Simulation summary

When GaAlP2 in P3m1 is calculated with DFT (PBEsol), the bulk modulus is 86 GPa. When LiTiRhGe in F-43m is calculated with DFT (PBEsol), the mean electron effective mass is 0.78 m_e. We ran rigid-ion Morse (force field) on Sc2ZnGeO6 in R3 and found that its elastic constant C44 is 79.80 GPa, its Poisson's ratio (Hill average) is 0.278, its longitudinal speed of sound in a polycrystal is 7.681 km/s, its transverse speed of sound in a polycrystal is 4.262 km/s and its elastic Debye temperature is 640.3 K. When MoFe2AlN in P4/mmm is calculated with DFT (r2SCAN), the computed band gap is 0.00 eV. We ran DFT (PBEsol) on BiSbO3 in Pna21 (+3% uniaxial strain along [100]) and found that its computed smallest direct gap is 2.193 eV. We ran DFT (PBEsol) on Hf2W3VC6 in P3m1 and found that its computed band gap is 0.00 eV. We ran DFT (r2SCAN) on Cd2SnGeP4 in I-4 ((100) in-plane biaxial strain of +2.4%) and found that its volume is 24.5 Å³/atom. When NaInF2Cl2 in P4/mmm is calculated with DFT (PBEsol) (remark: doubtful: the cell is unstable against strain in DFT), the elastic constant C11 is 127.3 GPa, the elastic constant C12 is 2.71 GPa, the elastic constant C13 is 12.68 GPa, the elastic constant C33 is 91.56 GPa and the elastic constant C44 is -40.01 GPa. We ran PET-OMat-S+D3(BJ) (machine-learned potential) on SrZnGeS4 in I-4 and found that its elastic constant C44 is 20.65 GPa, its Poisson's ratio (Hill average) is 0.266, its longitudinal speed of sound in a polycrystal is 4.224 km/s, its transverse speed of sound in a polycrystal is 2.385 km/s and its elastic Debye temperature is 276.9 K. When pyrite-type RuO2 is calculated with PET-OMAD-S (machine-learned potential), the volume is 9.3 Å³/atom. Measurements on RuO2 (P42/mnm) find a volume of 10.45 Å³/atom (diffraction). When CsRbNaAlH6 in F-43m is calculated with SevenNet-0 (machine-learned potential), the transverse speed of sound in a polycrystal is 1.916 km/s and the elastic Debye temperature is 254.8 K. We ran r2SCAN+SOC on PdPtB2 in I-4m2 (at 4.5 GPa) and found that its computed band gap is 0.00 eV.